Formula, Space group, Functional, Computed least direct gap [eV], experiment
Rb2PdBi2, "Cmcm, #63", DFT-HSE06, 1.06, -
PbSeO4 (lead selenate), "I4_1/a, #88", DFT-HSE06, 4.67, "PbSeO4 (P21/c): band gap 4.3 eV (powder, diffuse reflectance)"